Computed values

With r2SCAN+rVV10, we obtain for CaMg2Sb2 [P-3m1] a mean mass of the heavier carrier of 0.33 mₑ.
With r2SCAN, we obtain for ordered ZnSe0.25S0.75 [P-43m] a net magnetic moment of 0.00 μB/atom.
With HSE06, we obtain for CdGaSbS [R3m] a computed least direct gap of 0.91 eV.
When PbPdO2 (Imma) is measured, the volume is 15.05 Å³/atom (diffraction). With rev-vdW-DF2, we obtain for PbPdO2 [Imma] a volume of 15.3 Å³/atom.